## Fe<sub>4</sub>YN<sub>4</sub> (I4/m, no. 87)
r2SCAN meta-GGA results
cell volume per atom: 11 Å³/atom

## LaCuMgSeS2 (Cmcm)
r2SCAN+rVV10 results
cell volume per atom: 20 Å³/atom

## CrAlS<sub>3</sub> (C2, no. 5)
DFT (PBE) results
cell volume per atom: 18 Å³/atom

## cubic perovskite MoBaO<sub>3</sub> (Pm-3m, no. 221)
r2SCAN meta-GGA results
cell volume per atom: 13 Å³/atom

## AlGd<sub>6</sub>Sb<sub>2</sub> (P-62m, no. 189)
DFT (PBE) results
cell volume per atom: 29 Å³/atom

## MoVP<sub>2</sub> (P6<sub>3</sub>/mmc, no. 194)
r2SCAN meta-GGA results
cell volume per atom: 14 Å³/atom

## Hg<sub>2</sub>GeF<sub>6</sub> (P-1, no. 2)
r2SCAN+rVV10 results
cell volume per atom: 15 Å³/atom

## Li<sub>2</sub>S (P-62m, no. 189)
r2SCAN meta-GGA results
cell volume per atom: 14 Å³/atom
expt.: Li2S (Fm-3m): volume 15.62 Å³/atom (diffraction)